Simulation summary

DFT-r2SCAN run on orthorhombic iron cobalt germanide Fe2Co5Ge (Pbam, no. 55) finished: atomic volume = 11 Å³ per atom
DFT-r2SCAN run on Ca6Si6O17(OH)2 xonotlite (P-1, no. 2) finished: atomic volume = 13 Å³ per atom
DFT-r2SCAN run on CaHf(SO4)3 (R3c) finished: atomic volume = 16 Å³ per atom
r2SCAN+U run on tetragonal actinium copper ruthenium oxide Ac2CuRuO6 (I4/m, no. 87) finished: atomic volume = 13 Å³ per atom
DFT-r2SCAN run on orthorhombic intermetallic Sr2PdZn2 (Amm2, no. 38) finished: atomic volume = 26 Å³ per atom
DFT-r2SCAN run on rhombohedral magnesium silicide Mg9Si5 (R-3c, no. 167) finished: atomic volume = 19 Å³ per atom
DFT-r2SCAN run on Co5Al6 (Immm) finished: atomic volume = 12 Å³ per atom
r2SCAN+rVV10 run on monoclinic C6H10Cl2CuN14 (P2_1/c, no. 14) finished: atomic volume = 11 Å³ per atom [experiment: volume 11.42 Å³/atom (293 K, diffraction)]
r2SCAN+U run on CsBaVF6 (Imma) finished: atomic volume = 19 Å³ per atom
r2SCAN+U run on rhombohedral MgCr3(SO4)6 (R3, no. 146) finished: atomic volume = 13 Å³ per atom
DFT-r2SCAN run on orthorhombic intermetallic V3Rh3Pt2 (Pmmm, no. 47) finished: atomic volume = 14 Å³ per atom
DFT-r2SCAN run on tetragonal intermetallic Fe2RhPt (P4/mmm, no. 123) finished: atomic volume = 14 Å³ per atom